Computed values

| formula | symmetry | case | method | remark | result | observed |
|---|---|---|---|---|---|---|
| cubic MoRh₇ | Fm3̄m, no. 225 | neutral Mo antisite on the Rh site (next to 2 Mo and 10 Rh), periodic cell with 32 atoms | GGA-PBEsol | - | density of electronic states g(E) within roughly 0.4 eV on either side of the Fermi level 1.068 states/eV per atom | - |
| cubic yttrium hexaboride | Pm3̄m, no. 221 | Ga at the B position, on 1 of 24 sublattice sites | GGA-PBEsol | - | ΔE_sub 3.29 eV | - |
| trigonal dimolybdenum carbide | P3̄1m, no. 162 | Re at the Mo position, on 1 of 18 sublattice sites | r2SCAN+rVV10 | - | ΔE_sub 0.53 eV | - |
| orthorhombic Ti₃MoIr₂(010) surface | Cmmm, no. 65 | t_film = 13.1 Å | DFT-LDA | doubtful: it includes the strain energy of another functional's geometry | surface energy σ 2.84 J/m² | - |
| hexagonal BaAl₄O₇ | P6₃/m, no. 176 | - | r²SCAN | - | polycrystalline shear modulus in the Voigt-Reuss-Hill approximation 94.21 GPa; polycrystalline Young's modulus (Hill) 237.9 GPa; C11 295.4 GPa; C12 127.5 GPa; C13 78.20 GPa; C33 344.0 GPa | - |
| hexagonal Nb₂CoNi₃ | P6₃/mmc, no. 194 | - | GGA-PBEsol | - | ΔHf -0.20 eV atom⁻¹ | - |
| monoclinic Sc₃GaAl₂N₆ | Pm, no. 6 | neutral N monovacancy (site 4 of 6), periodic cell with 24 atoms | HSE | - | calculated largest energy gap near the Fermi level 1.526 eV; calculated HOMO-LUMO gap 0.000 eV | - |
| Ga6AlAsSb6 | R3m | neutral As interstitial, 42-atom cell, from the pure elements | HSE | doubtful: it includes the strain energy of another functional's geometry | defect formation energy 2.70 eV | - |
| monoclinic GaB₃N₂P₂ | Cm, no. 8 | Si at the Ga position (3-fold site), on 1 of 4 sublattice sites | rVV10 | - | density of electronic states g(E) within roughly 0.4 eV on either side of the Fermi level 0.144 states/eV per atom | - |
| Sn4S3Se2Te3 | P3m1 | neutral S-on-Sn antisite (site 2 of 4), 36-atom cell | vdW-DF | - | density of electronic states g(E) within roughly 0.4 eV on either side of the Fermi level 0.221 states/eV per atom | - |
| Ca2ScO3 | Immm | (001) surface, 19.7 Å film | GGA-PBEsol | - | surface energy σ 0.90 J/m² | - |
| orthorhombic SrNiGe₂(100) surface | Cmmm, no. 65 | t_film = 10.3 Å | SG4 | - | density of electronic states g(E) within roughly 0.2 eV on either side of the Fermi level 0.582 states/eV per atom | - |
| hexagonal Os₂B₃ | P6₃/mmc, no. 194 | Mo at the Os position, on 1 of 16 sublattice sites | BEEF-vdW | doubtful | ΔE_sub -0.83 eV | - |
| monoclinic aluminium niobate | - | Ta at the Nb position, on 1 of 6 sublattice sites | r²SCAN | - | a-axis length 12.13 Å; lattice parameter b 3.767 Å; lattice constant c 6.478 Å; mean dopant-site bond length (CN = 6) 2.013 Å; per-atom volume change ΔV/V0 0.046 % | - |
| monoclinic zinc tungstate | P2₁/c, no. 14 | - | r²SCAN | - | min. internuclear distance 1.857 Å | - |
| rhombohedral Ga₃Al₅P₄As₄ | R3m, no. 160 | neutral As antisite on the Ga site (next to 1 As and 3 P), relative to the pure elements, supercell of 48 atoms | r2SCAN+D3(BJ)-ATM | doubtful: it includes the strain energy of another functional's geometry | defect formation energy 2.54 eV | - |
| monoclinic Mg₄HgPbSe₄Te₂ | Cm, no. 8 | - | DFT-LDA | doubtful | electron effective mass m* 0.21 m_e | - |
| tetragonal Ca₂Pt₃PdGe₄ | P4̄m2, no. 115 | neutral Pd antisite on the Pt site (4-fold site), periodic cell with 30 atoms | r²SCAN | - | mean outward relaxation of the nearest neighbours around the defect 0.006 Å; maximum host-atom displacement 0.012 Å | - |
| Ca4Sb2N | I4/mmm | (100) surface, 9.5 Å film | r²SCAN | - | calculated band-gap energy 0.00 eV | - |
| ScRhCuAl | F-43m | - | SevenNet-0 (machine-learned potential) | without LO-TO splitting | highest-frequency Γ mode without LO–TO splitting 224 1/cm | - |
| hexagonal Mg₁₅Mn | P6̄m2, no. 187 | Cd at the Mg position (site 2 of 5), on 1 of 30 sublattice sites | r²SCAN | - | a-axis length 6.328 Å; lattice constant c 10.09 Å; mean dopant-site bond length (CN = 12) 3.126 Å; per-atom volume change ΔV/V0 -0.625 % | - |
| chalcopyrite magnesium silicon phosphide | I4̄2d, no. 122 | Pb at the Si position, on 1 of 10 sublattice sites | SOGGA | - | calculated largest energy gap near the Fermi level 1.164 eV; calculated HOMO-LUMO gap 1.164 eV | undoped MgSiP2 (I-42d): band gap = 2.2 eV |
| orthorhombic MgV₂O₅ | Cmcm, no. 63 | Cu at the vanadium position, on 1 of 12 sublattice sites | GGA-PBEsol | - | total magnetization of the cell 8 μ_B; largest atomic spin magnetic moment 0.715 μ_B | - |
| cubic NaSrAs(110) surface | F4̄3m, no. 216 | t_film = 15.1 Å | HSE | - | IP 3.92 eV | - |
| IrNiSi | F-43m | Sb substituting for Si, 1 in 8 | GGA-PBEsol | - | density of electronic states g(E) within roughly 0.4 eV on either side of the Fermi level 0.398 states/eV per atom | - |
| Sn2As2Se5 | P-3m1 | - | HISS | - | calculated largest energy gap near the Fermi level 0.387 eV; calculated HOMO-LUMO gap 0.387 eV | - |
| TiCo | - | film, in (001) orientation,, thickness ~8 Å, Ni replacing the outermost Co atoms | HSE | - | calculated band-gap energy 0.00 eV | - |
| TiMo2Si5Ge | C2 | - | PET-OMat-S (machine-learned potential) | - | polycrystalline shear modulus in the Voigt-Reuss-Hill approximation 129.0 GPa; polycrystalline Young's modulus (Hill) 311.7 GPa; maximum zone-centre vibrational frequency of the computational cell 403.9 1/cm; ΔE_mix vs. C222 TiMo₂Ge₆ and C222 TiMo₂Si₆ 13.20 meV per atom; νH 0.208; polycrystalline P-wave velocity 7.649 km s⁻¹ | - |
| monoclinic La₈AgSn₂ | C2/m, no. 12 | - | HSE | doubtful: it includes the strain energy of another functional's geometry | ΔHf -0.42 eV atom⁻¹ | - |
| monoclinic La₂AgGa₂ | C2/m, no. 12 | - | rMS-RPBEl | - | density of electronic states g(E) within roughly 0.4 eV on either side of the Fermi level 0.822 states/eV per atom | - |
| HfNb2Si2C5 | Cm | - | GGA-PBEsol | - | a-axis length 5.663 Å; lattice parameter b 3.270 Å; lattice constant c 13.99 Å | - |
| rhombohedral Pd₃CuSe₆ | R3, no. 146 | - | HSE03 | - | density of electronic states g(E) within roughly 0.4 eV on either side of the Fermi level 0.345 states/eV per atom | - |